As measured, Cu2O (cubic, Pn-3m) has a density of 6 g/cm³ (298 K).
Task: estimate the r2SCAN meta-GGA result for cuprous oxide (Cmcm).
Answer: a-axis length 3.692 Å, lattice constant b 7.213 Å, c 5.889 Å, density ρ 6.061 g/cm^3, average distance from each atom to its closest neighbor 1.856 Å and mean Cu–neighbor distance (2 nearest neighbors) 1.858 Å

As measured, BaTe (Fm-3m) has a = 6.99 Å (rock-salt, 298 K) and a density of 5.13 g/cm³ (298 K).
Task: estimate the r2SCAN meta-GGA result for rock-salt barium telluride (Fm-3m).
Answer: a-axis length 7.066 Å, density ρ 4.988 g/cm^3, average distance from each atom to its closest neighbor 3.533 Å and mean Te–neighbor distance (6 nearest neighbors) 3.533 Å

Q: What does DFT (PBEsol) give for Pb3S2Te (P-3m1)?
A: The a-axis length is 4.299 Å, the c is 10.53 Å, the density ρ is 8.012 g/cm^3 and the average distance from each atom to its closest neighbor is 3.005 Å.

Q: What does r2SCAN+D3(BJ) give for InGaTe3 (Cmc21) (+4.5% uniaxial strain along [100])?
A: The a-axis length is 4.424 Å, the lattice constant b is 21.35 Å, the c is 6.904 Å, the density ρ is 5.779 g/cm^3, the average distance from each atom to its closest neighbor is 2.688 Å and the minimum distance from Te to its nearest neighbors is 2.582 Å.

Q: What does r2SCAN meta-GGA give for Hf1 Nb3 Sn2 (Amm2)?
A: The a-axis length is 5.069 Å, the lattice constant b is 5.070 Å, the c is 9.203 Å, the density ρ is 9.754 g/cm^3 and the average distance from each atom to its closest neighbor is 2.925 Å.

Task: estimate the r2SCAN meta-GGA result for Ca1 Mg2 P2 (P-3m1) (ε_[0001] = -2.4%, uniaxial).
Answer: a-axis length 4.247 Å, c 6.785 Å, density ρ 2.360 g/cm^3, average distance from each atom to its closest neighbor 2.650 Å, minimum distance from Ca to its nearest neighbors 2.990 Å and longest center-to-vertex distance in the Ca coordination polyhedron 2.990 Å

Measurements on InFeO3 (P63/mmc) find a = 3.327, c = 12.175 Å (296 K, diffraction).
Q: What does r2SCAN meta-GGA give for hexagonal InFeO3 (remark: not the ground state)?
A: The a-axis length is 3.354 Å, the c is 12.19 Å, the density ρ is 6.113 g/cm^3, the average distance from each atom to its closest neighbor is 2.017 Å, the minimum distance from Fe to its nearest neighbors is 1.937 Å and the longest center-to-vertex distance in the Fe coordination polyhedron is 2.007 Å.

Task: estimate the r2SCAN meta-GGA result for Ti6NiAs2 (P-62m).
Answer: a-axis length 6.930 Å, c 3.363 Å, density ρ 5.886 g/cm^3 and average distance from each atom to its closest neighbor 2.556 Å

Q: What does HSE06 hybrid DFT give for Ag1 Ca1 Sb1 Sr1 (F-43m)?
A: The a-axis length is 7.779 Å, the density ρ is 5.042 g/cm^3 and the average distance from each atom to its closest neighbor is 3.368 Å.

Q: What does HSE06 hybrid DFT give for CuAlSeTe (Cc)?
A: The a-axis length is 8.276 Å, the lattice constant b is 8.276 Å, the c is 7.038 Å, the density ρ is 4.999 g/cm^3, the average distance from each atom to its closest neighbor is 2.473 Å and the ∠(a, c) of the conventional cell is 125.0 degrees.

Q: What does r2SCAN meta-GGA give for Mg3 S2 Se1 Te3 Zn3 (Cm) (ε_[010] = +2%, uniaxial)?
A: The a-axis length is 18.01 Å, the lattice constant b is 4.292 Å, the c is 8.491 Å, the density ρ is 4.139 g/cm^3, the average distance from each atom to its closest neighbor is 2.503 Å and the minimum distance from Mg to its nearest neighbors is 2.500 Å.

Task: estimate the r2SCAN meta-GGA result for In1 La1 Ni2 (R-3m).
Answer: a-axis length 4.450 Å, c 14.09 Å, density ρ 7.652 g/cm^3 and average distance from each atom to its closest neighbor 2.638 Å

Task: estimate the r2SCAN meta-GGA result for Cd1 Mg3 S2 Te3 Zn1 (Cm) ((001) in-plane biaxial strain of -0.8%).
Answer: a-axis length 14.26 Å, lattice constant b 4.279 Å, c 10.60 Å, density ρ 4.112 g/cm^3, average distance from each atom to its closest neighbor 2.524 Å and minimum distance from Te to its nearest neighbors 2.648 Å

Q: What does r2SCAN+rVV10 give for GeBi2S2Te2 (R3m)?
A: The a-axis length is 4.132 Å, the c is 40.33 Å, the density ρ is 6.766 g/cm^3 and the average distance from each atom to its closest neighbor is 2.864 Å.

Task: estimate the r2SCAN meta-GGA result for C1 Rh1 V2 (R-3m).
Answer: a-axis length 2.848 Å, c 19.45 Å, density ρ 7.905 g/cm^3 and average distance from each atom to its closest neighbor 2.165 Å

Q: What does r2SCAN meta-GGA give for Ca1 O4 Sr1 (C2) ((001) in-plane biaxial strain of -3%)?
A: The a-axis length is 6.811 Å, the lattice constant b is 3.628 Å, the c is 7.362 Å, the density ρ is 3.931 g/cm^3, the average distance from each atom to its closest neighbor is 1.807 Å and the minimum distance from Sr to its nearest neighbors is 2.462 Å.

Q: What does DFT (PBEsol) give for C1 N4 Nb3 V2 (P3m1)?
A: The a-axis length is 2.878 Å, the c is 13.81 Å, the density ρ is 7.522 g/cm^3 and the average distance from each atom to its closest neighbor is 2.140 Å.

When MgSiO3 (enstatite (orthorhombic), Pbca) is measured, the density is 3.18 g/cm³ (293 K).
Q: What does r2SCAN meta-GGA give for post-perovskite magnesium metasilicate?
A: The a-axis length is 2.685 Å, the lattice constant b is 9.093 Å, the c is 6.656 Å, the density ρ is 4.104 g/cm^3, the average distance from each atom to its closest neighbor is 1.844 Å and the minimum distance from Si to its nearest neighbors is 1.791 Å.

When unstrained CdTe (P63mc) is measured, a = 4.57, c = 7.47 Å. When unstrained CdTe (wurtzite, P63mc) is measured, the density is 5.9 g/cm³ (300 K).
Q: What does HSE06 hybrid DFT give for hexagonal cadmium telluride ((11-20) in-plane biaxial strain of +2%)?
A: The a-axis length is 4.686 Å, the c is 7.750 Å, the density ρ is 5.514 g/cm^3, the average distance from each atom to its closest neighbor is 2.855 Å, the minimum distance from Cd to its nearest neighbors is 2.855 Å and the longest center-to-vertex distance in the Cd coordination polyhedron is 2.878 Å.

Task: estimate the r2SCAN meta-GGA result for Mg2 S1 Se1 (R-3m).
Answer: a-axis length 3.768 Å, c 18.47 Å, density ρ 3.502 g/cm^3, average distance from each atom to its closest neighbor 2.648 Å, minimum distance from S to its nearest neighbors 2.631 Å and longest center-to-vertex distance in the S coordination polyhedron 2.631 Å

Task: estimate the r2SCAN meta-GGA result for As1 Mg1 Na1 O4 (I-4) (external pressure of 10 GPa).
Answer: a-axis length 5.177 Å, c 6.635 Å, density ρ 3.477 g/cm^3, average distance from each atom to its closest neighbor 1.782 Å, minimum distance from Na to its nearest neighbors 2.183 Å and longest center-to-vertex distance in the Na coordination polyhedron 2.183 Å

Task: estimate the r2SCAN meta-GGA result for Al1 Na1 Se2 (R-3m).
Answer: a-axis length 3.749 Å, c 20.60 Å, density ρ 4.131 g/cm^3 and average distance from each atom to its closest neighbor 2.677 Å

Q: What does r2SCAN meta-GGA give for Co1 Ru1 Si3 V1 (R3m) ((0001) in-plane biaxial strain of -2%)?
A: The a-axis length is 3.750 Å, the c is 20.16 Å, the density ρ is 5.989 g/cm^3, the average distance from each atom to its closest neighbor is 2.307 Å, the minimum distance from Si to its nearest neighbors is 2.251 Å and the longest center-to-vertex distance in the Si coordination polyhedron is 2.739 Å.

Task: estimate the r2SCAN meta-GGA result for Ca1 Ga2 O7 Sb2 (R32).
Answer: a-axis length 5.334 Å, c 23.17 Å, density ρ 4.670 g/cm^3 and average distance from each atom to its closest neighbor 1.907 Å